CoNiSn$_{2}$ intermetallic (No. 164) by r2SCAN -> phonon-limited basal-plane resistivity at 300 K 7.629 uOhm cm, c-axis electron-phonon resistivity at 300 K 18.23 uOhm cm, electron-phonon mass enhancement parameter λ 0.297, electronic mean free path at T = 300 K 9.678 nm
calcium zinc aluminum germanide Ca$_{3}$ZnAl$_{3}$Ge$_{2}$ (No. 189) by r2SCAN -> phonon-limited basal-plane resistivity at 300 K 59.81 uOhm cm, c-axis electron-phonon resistivity at 300 K 52.83 uOhm cm, electron-phonon mass enhancement parameter λ 0.609, electronic mean free path at T = 300 K 5.468 nm
Ru3Ir2Ag (P3m1) by r2SCAN -> phonon-limited basal-plane resistivity at 300 K 12.70 uOhm cm, c-axis electron-phonon resistivity at 300 K 31.60 uOhm cm, electron-phonon mass enhancement parameter λ 0.662, electronic mean free path at T = 300 K 4.284 nm
NbCu intermetallic (No. 123), on the lattice of NbPt by PBEsol -> phonon-limited basal-plane resistivity at 300 K 15.32 uOhm cm, c-axis electron-phonon resistivity at 300 K 33.15 uOhm cm, electron-phonon mass enhancement parameter λ 0.836, electronic mean free path at T = 300 K 3.490 nm
Zr2CTe (P63/mmc) by r2SCAN -> phonon-limited basal-plane resistivity at 300 K 15.98 uOhm cm, c-axis electron-phonon resistivity at 300 K 23.00 uOhm cm, electron-phonon mass enhancement parameter λ 0.175, electronic mean free path at T = 300 K 17.08 nm
HfTiCN (I41md), on the lattice of HfZrCN by r2SCAN -> phonon-limited basal-plane resistivity at 300 K 42.70 uOhm cm, c-axis electron-phonon resistivity at 300 K 68.83 uOhm cm, electron-phonon mass enhancement parameter λ 0.805, electronic mean free path at T = 300 K 2.707 nm
RuIr3 (I4/mmm) by r2SCAN -> phonon-limited basal-plane resistivity at 300 K 5.771 uOhm cm, c-axis electron-phonon resistivity at 300 K 6.009 uOhm cm, electron-phonon mass enhancement parameter λ 0.471, electronic mean free path at T = 300 K 7.385 nm
Ti$_{2}$GaN MAX phase by r2SCAN -> phonon-limited basal-plane resistivity at 300 K 21.07 uOhm cm, c-axis electron-phonon resistivity at 300 K 24.10 uOhm cm, electron-phonon mass enhancement parameter λ 0.293, electronic mean free path at T = 300 K 7.600 nm
Nb$_{2}$W$_{3}$C$_{2}$N$_{3}$ (No. 156) by r2SCAN -> phonon-limited basal-plane resistivity at 300 K 26.94 uOhm cm, c-axis electron-phonon resistivity at 300 K 47.81 uOhm cm, electron-phonon mass enhancement parameter λ 0.350, electronic mean free path at T = 300 K 9.631 nm
ScPdSi (P-6m2) by PBEsol -> phonon-limited basal-plane resistivity at 300 K 45.41 uOhm cm, c-axis electron-phonon resistivity at 300 K 52.57 uOhm cm, electron-phonon mass enhancement parameter λ 0.807, electronic mean free path at T = 300 K 5.784 nm
Nb$_{3}$Ta$_{4}$Mo intermetallic (No. 123) by r2SCAN -> phonon-limited basal-plane resistivity at 300 K 15.99 uOhm cm, c-axis electron-phonon resistivity at 300 K 23.28 uOhm cm, electron-phonon mass enhancement parameter λ 1.035, electronic mean free path at T = 300 K 3.356 nm
lanthanum ruthenium germanide LaRuGe (No. 194) by PBEsol -> phonon-limited basal-plane resistivity at 300 K 50.44 uOhm cm, c-axis electron-phonon resistivity at 300 K 68.58 uOhm cm, electron-phonon mass enhancement parameter λ 0.667, electronic mean free path at T = 300 K 3.038 nm
LaNiCuZn intermetallic (No. 160), on the lattice of YNiCuZn by PBEsol -> phonon-limited basal-plane resistivity at 300 K 19.93 uOhm cm, c-axis electron-phonon resistivity at 300 K 55.09 uOhm cm, electron-phonon mass enhancement parameter λ 0.545, electronic mean free path at T = 300 K 5.162 nm
AlB2-type NbB2 (P6/mmm) by r2SCAN -> phonon-limited basal-plane resistivity at 300 K 9.966 uOhm cm, c-axis electron-phonon resistivity at 300 K 9.840 uOhm cm, electron-phonon mass enhancement parameter λ 0.801, electronic mean free path at T = 300 K 6.671 nm [experiment: resistivity 32 μΩ cm (hexagonal), electron–phonon coupling constant 0.36 (polycrystal, by McMillan's formula, McMillan formula from calorimetric Tc and Debye temperature)]
Ti3Au2Ga (P4/mmm), on the lattice of Ti3Pt2Ga by r2SCAN -> phonon-limited basal-plane resistivity at 300 K 17.57 uOhm cm, c-axis electron-phonon resistivity at 300 K 43.49 uOhm cm, electron-phonon mass enhancement parameter λ 0.491, electronic mean free path at T = 300 K 4.376 nm
CaAuZn$_{2}$Sn intermetallic (No. 107) by r2SCAN -> phonon-limited basal-plane resistivity at 300 K 22.66 uOhm cm, c-axis electron-phonon resistivity at 300 K 15.98 uOhm cm, electron-phonon mass enhancement parameter λ 0.632, electronic mean free path at T = 300 K 6.423 nm
barium titanium ruthenium arsenide BaTiRuAs$_{2}$ (No. 119) by r2SCAN -> phonon-limited basal-plane resistivity at 300 K 38.57 uOhm cm, c-axis electron-phonon resistivity at 300 K 157.5 uOhm cm, electron-phonon mass enhancement parameter λ 0.587, electronic mean free path at T = 300 K 5.322 nm
calcium scandium selenide CaScSe$_{2}$ (No. 166), on the lattice of CaYSe2 by PBEsol -> phonon-limited basal-plane resistivity at 300 K 36.10 uOhm cm, c-axis electron-phonon resistivity at 300 K 50.12 uOhm cm, electron-phonon mass enhancement parameter λ 0.373, electronic mean free path at T = 300 K 4.642 nm
AgZr$_{2}$Sn intermetallic (No. 139) by r2SCAN -> phonon-limited basal-plane resistivity at 300 K 29.18 uOhm cm, c-axis electron-phonon resistivity at 300 K 99.81 uOhm cm, electron-phonon mass enhancement parameter λ 0.508, electronic mean free path at T = 300 K 3.601 nm
silver aluminum silicide AgAl$_{4}$Si (No. 141) by r2SCAN -> phonon-limited basal-plane resistivity at 300 K 24.91 uOhm cm, c-axis electron-phonon resistivity at 300 K 23.57 uOhm cm, electron-phonon mass enhancement parameter λ 0.554, electronic mean free path at T = 300 K 7.430 nm
BaMgAg$_{2}$ intermetallic (No. 166) by r2SCAN -> phonon-limited basal-plane resistivity at 300 K 12.49 uOhm cm, c-axis electron-phonon resistivity at 300 K 33.88 uOhm cm, electron-phonon mass enhancement parameter λ 0.336, electronic mean free path at T = 300 K 10.32 nm
Ta$_{2}$WNb$_{2}$ intermetallic (No. 107) by r2SCAN -> phonon-limited basal-plane resistivity at 300 K 13.29 uOhm cm, c-axis electron-phonon resistivity at 300 K 18.32 uOhm cm, electron-phonon mass enhancement parameter λ 0.875, electronic mean free path at T = 300 K 4.044 nm
vanadium sulfide VS (No. 187), on the lattice of TiS by r2SCAN -> phonon-limited basal-plane resistivity at 300 K 37.94 uOhm cm, c-axis electron-phonon resistivity at 300 K 19.98 uOhm cm, electron-phonon mass enhancement parameter λ 0.382, electronic mean free path at T = 300 K 3.516 nm
Pd (No. 225), -0.75% biaxial strain in the (111) plane by r2SCAN -> phonon-limited basal-plane resistivity at 300 K 8.998 uOhm cm, c-axis electron-phonon resistivity at 300 K 9.458 uOhm cm, electron-phonon mass enhancement parameter λ 0.381, electronic mean free path at T = 300 K 7.914 nm [experiment: unstrained Pd (Fm-3m): resistivity 10.8 μΩ cm (bulk value); unstrained Pd (fcc, Fm-3m): resistivity 10.8 μΩ cm (273 K)]